rev-vdW-DF2 gives ordered W₀.₅Mo₀.₅S₁.₅Se₀.₅ in R3m (under biaxial strain of -1.5% in the (0001) plane) a harmonic average of the effective mass of holes over crystal directions of 0.906 m₀, an E_strained − E_unstrained of 7.301 meV per atom and an average in-plane normal stress (+ tensile, − compressive) of -4.163 GPa.
GGA-PBE gives Ni3Ge3Si4 in Im-3m a ΔEf of -0.11 eV/atom.
GGA-PBEsol gives rhombohedral YOF in R-3m (-1.2% biaxial strain in the (0001) plane) a harmonic average of the effective mass of holes over crystal directions of 2.828 m₀, an E_strained − E_unstrained of 3.821 meV per atom and an average in-plane normal stress (+ tensile, − compressive) of -3.146 GPa.
GGA-PBE predicts that K₃S₂O in P3 (under biaxial strain of -1.6% in the (0001) plane) has a harmonic average of the effective mass of holes over crystal directions of 3.661 m₀, an E_strained − E_unstrained of 1.896 meV per atom and an average in-plane normal stress (+ tensile, − compressive) of -0.639 GPa.
GGA-PBE predicts that CoVFeSi2 in Pbcm has a ΔEf of -0.47 eV/atom.
rev-vdW-DF2 gives Bi2TeO6 in Cmce an electron effective mass of 0.46 m₀.
DFT-LDA gives α′-FeCo a ΔEf of 0.01 eV/atom.
PET-OMAD-S (machine-learned potential) predicts that the hafnium niobium molybdenum nitride Hf₂NbMoN₄ in P-6m2 (under biaxial strain of -0.5% in the (0001) plane) has an E_strained − E_unstrained of 0.788 meV per atom and an average in-plane normal stress (+ tensile, − compressive) of -2.392 GPa.
GGA-PBEsol gives ordered Ba₀.₅Sr₀.₅TiO₃ in P4mm (+3% biaxial strain in (001), no Poisson relaxation) (remark: without LO-TO splitting) a highest-frequency Γ mode without LO–TO splitting of 750 1/cm.
PET-MAD-S 1.6 (machine-learned potential) gives ordered In₀.₅Al₀.₅Te in R-3m (-2.4% strain applied along the [11-20] axis) an E_strained − E_unstrained of 3.032 meV per atom and a uniaxial stress (tension positive) of -1.393 GPa.
GGA-PBEsol gives Ba2STe in R-3m (+1.5% biaxial strain in the (0001) plane) (remark: without LO-TO splitting) a highest-frequency Γ mode without LO–TO splitting of 163 1/cm.
PBE+D3(BJ) gives CaF2 in Fm-3m (-1.5% uniaxial strain along [110]) (remark: without LO-TO splitting) a highest-frequency Γ mode without LO–TO splitting of 325 1/cm. Measurements on unstrained CaF2 (fluorite, Fm-3m) find a highest zone-centre phonon of 320 cm⁻¹ (Raman spectroscopy).
GGA-PBEsol predicts that WSnO4 in Pnna (+1% biaxial strain in the (100) plane) has a mean atomic volume of 13.8 Å³ per atom. When unstrained WSnO4 (Pnna) is measured, the volume is 13.65 Å³/atom (diffraction).
vdW-DF gives RuIr intermetallic in R-3m (sheared by +1.2% between the [0001] and [1-100] axes) an electronic density of states near the Fermi level (within about 0.2 eV) of 1.020 states/eV per atom, an avg. Fermi velocity vF of 6.482 10⁵ m/s, an E_strained − E_unstrained of 1.188 meV per atom and a shear stress σs of 2.130 GPa.
rev-vdW-DF2 predicts that the mercury palladium silicide HgPdSi₂ in Cmcm (remark: doubtful: it includes the strain energy of another functional's geometry) has a ΔEf of 0.02 eV/atom.
r²SCAN predicts that ordered Hf₀.₂₅Zr₀.₇₅O₂ in C2/m (at 8 GPa) has a largest Hf–ligand distance in the first coordination shell of 2.169 Å and a relative change in volume ΔV/V0 of -2.833 %.
GW (G0W0@PBE) predicts that 6H-SiC in P6₃mc (initial symmetry P63mc, configuration 2) has a computed Eg^dir of 4.063 eV. When SiC (3C, F-43m) is measured, the smallest direct gap is 6.0 eV (298 K).
PBEsol+U predicts that ilmenite-type SnMnO₃ has a computed band gap of 1.16 eV.
PBE0 predicts that zinc blende BP in F-43m (under biaxial strain of -1.2% in the (110) plane) has a computed band gap of 2.46 eV. In the lab, unstrained BP (zinc blende, F-43m) shows a band gap of 2.0 eV.
PET-MAD-S 1.6+D3(BJ) (machine-learned potential) predicts that ordered Ga₀.₁₂₅Al₀.₈₇₅P in R3m (under biaxial strain of +2% in the (11-20) plane) has an E_strained − E_unstrained of 8.771 meV per atom and an average in-plane normal stress (+ tensile, − compressive) of 3.382 GPa.
HSE06@PBE predicts that the aluminum nitride AlN has a computed Eg^dir of 5.525 eV. In experiments on it, the band gap is 6.0 eV (hexagonal).
GGA-PBE gives Ca₆PAsCl₆ in P4/mmm a softest optical mode frequency at q = 0 (negative if unstable) of 60.48 1/cm, a one-third of the trace of the high-frequency dielectric tensor of 4.425 and a mean long-wavelength refractive index of 2.103.
GGA-PBE predicts that the zirconium titanium platinum silicide ZrTi₂PtSi₄ in Pm has a mean atomic volume of 15.6 Å³ per atom.
LDA (VWN) predicts that B1 LiCl (+1.6% strain applied along the [001] axis) has a computed band gap of 6.14 eV. Measurements on unstrained LiCl (Fm-3m) find a band gap of 9.5 eV (approximate, exciton absorption not clearly separated, optical absorption).
SevenNet-0 (machine-learned potential) gives InBP₂ in P-4m2 (+3% biaxial strain in (001), no Poisson relaxation) a softest optical mode frequency at q = 0 (negative if unstable) of 137.1 1/cm.
DFT-LDA gives the iron carbide Fe₂C in Pnnm a net spin moment of 1.07 μ_B/atom. When Fe2C (ε) is measured, the saturation moment per atom is 1.15 μB.
GGA-PBEsol gives the hafnium ruthenium molybdenum nitride HfRuMoN₃ in I4mm a mean atomic volume of 10.6 Å³ per atom.
PET-OMat-S (machine-learned potential) predicts that PbHgS2 in P-4m2 (remark: doubtful: the cell is unstable against strain in DFT) has an elastic stiffness c11 of 51.28 GPa, an elastic stiffness c12 of 31.43 GPa, an elastic stiffness c13 of 37.85 GPa, an elastic stiffness c33 of 49.49 GPa and an elastic stiffness c44 of -13.62 GPa.
r²SCAN gives the cobalt nickel silicide Co₂NiSi₆ in P-3m1 (at 4 GPa) a unit-cell parameter a of 3.734 Å, a lattice parameter c of 9.198 Å, a density of 5.159 g cm⁻³, an average nearest-neighbor distance ⟨dNN⟩ of 2.269 Å, a shortest Si nearest-neighbour distance of 2.251 Å and a largest Si–ligand distance in the first coordination shell of 2.646 Å.
non-SCC DFTB (tight binding) gives stishovite (SiO₂) in P4₂/mnm (sheared by +2.4% between the [001] and [100] axes) an E_strained − E_unstrained of 3.787 meV per atom and a shear stress σs of 6.753 GPa.
SevenNet-0+D3(BJ) (machine-learned potential) predicts that WSeTe in P-3m1 (under biaxial strain of +1% in the (0001) plane) (remark: without LO-TO splitting) has a highest-frequency Γ mode without LO–TO splitting of 238 1/cm.
GGA-PBE predicts that the dysprosium iron carbide Dy₄Fe₃C₅ in C2/m has a ΔEf of -0.24 eV/atom.